Computed values

At the evGW@r2SCAN level, Na3SF (Pm-3m, No. 221) shows a calculated smallest direct gap of 5.880 eV and a median energy of the optical transitions of 9.836 eV. At the r2SCAN+rVV10 level, SnPb7Se4Te4 (Pm, No. 6) (-2.4% biaxial strain in the (010) plane) shows a calculated smallest direct gap of 0.385 eV. At the HSE06 level, Sn4SiCGe4 (P1, No. 1) (at 1 GPa) shows a calculated smallest direct gap of 0.540 eV. According to TPSSh, BaSr3SeTe3 (Amm2, No. 38) (+1% biaxial strain in the (010) plane) has a calculated smallest direct gap of 2.371 eV. At the WC level, ScF3 (Pm-3m, No. 221) (-2% uniaxial strain along [110]) shows a calculated smallest direct gap of 6.692 eV. According to PBEsol, YSc2Al2N5 (R3m, No. 160) (-3% biaxial strain in the (0001) plane) (remark: doubtful: the gap is so narrow that the bands may be crossed or inverted) has a calculated smallest direct gap of 0.702 eV. At the GW (G₀W₀@r2SCAN) level, Mo2SSeTe2 (P3m1) shows a calculated smallest direct gap of 1.357 eV. According to DD-r2SCANH, InAlO3 (R3c, No. 161) has a calculated smallest direct gap of 5.375 eV. At the GW (G₀W₀@HSE06) level, NaLiWO4 (I-4, No. 82) shows a calculated smallest direct gap of 8.070 eV. In experiments on unstrained MoS2 (2H, P63/mmc), the hole mass is 0.8 m_e (in the basal plane, 20 K, ARPES). According to HSE06+D3, rhombohedral MoS2 (+4.5% shear strain between [11-20] and [0001]) has a calculated smallest direct gap of 2.272 eV, a hole mass (harmonic mean over directions) of 0.712 m_e, an energy relative to the unstrained cell of 1.080 meV/atom and a shear stress of 0.569 GPa. At the DD-RSH-CAM level, COTe (R3m, No. 160) shows a calculated smallest direct gap of 5.378 eV. According to HSE06, Ag3Hg2In3Se8 (P-4) has a calculated smallest direct gap of 0.631 eV. As measured, GaAs0.75Sb0.25 (alloy, F-43m) has a band gap of 1.08 eV (film, 300 K, photoemission). According to HSE06, Ga4As3Sb (R3m, No. 160) has a calculated smallest direct gap of 0.362 eV. At the HSE06@PBE level, YAlN2 (C2/m) shows a calculated smallest direct gap of 2.776 eV. In the lab, AgCd2GaSe4 (Pmn21) shows a band gap of 1.7 eV (293 K, optical absorption edge). According to r2SCAN+D3(BJ), AgCd2GaSe4 (Cm, No. 8) (remark: doubtful: the gap is so narrow that the bands may be crossed or inverted) has a calculated smallest direct gap of 0.096 eV. At the HSE06 level, K2CdSnI6 (R3) (-2% biaxial strain in the (0001) plane) shows a calculated smallest direct gap of 2.362 eV, a hole mass (harmonic mean over directions) of 0.701 m_e, an energy relative to the unstrained cell of 2.934 meV/atom and a mean in-plane stress, positive in tension of -0.537 GPa. Measurements on unstrained Ga2Se3 (β, Cc) find a band gap of 1.98 eV (300 K, electrical). At the HSE06 level, beta-Ga2Se3 (+3.6% shear strain between [100] and [010]) shows a calculated smallest direct gap of 2.104 eV. At the r2SCAN level, Mg2TiO4 (Imma, No. 74) (at 12 GPa) shows a calculated smallest direct gap of 3.845 eV. At the HSE06@PBE level, AlPO4 (P21, No. 4) shows a calculated smallest direct gap of 7.472 eV. According to HSE06, Cs2Hg2Te3 (C2/m, No. 12) (+4.5% shear strain between [100] and [010]) has a calculated smallest direct gap of 0.981 eV, an energy relative to the unstrained cell of 2.059 meV/atom and a shear stress of 0.331 GPa. At the HSE06 level, InGa5B2P8 (R3m, No. 160) (-0.8% uniaxial strain along [0001]) shows a calculated smallest direct gap of 0.797 eV. In experiments on unstrained TaNO (C2/m), the smallest direct gap is 2.59 eV (powder, optical). According to PBEsol, γ-TaNO (+1.5% shear strain between [100] and [010]) has a calculated smallest direct gap of 2.404 eV. Measurements on SnBr2 (Pnma) find a band gap of 3.4 eV. According to HSE12s, SnBr2 (Pnma, No. 62) has a calculated smallest direct gap of 3.130 eV. According to HSE06, Rb2CuAuC4 (P4/mmm, No. 123) has a calculated smallest direct gap of 3.077 eV.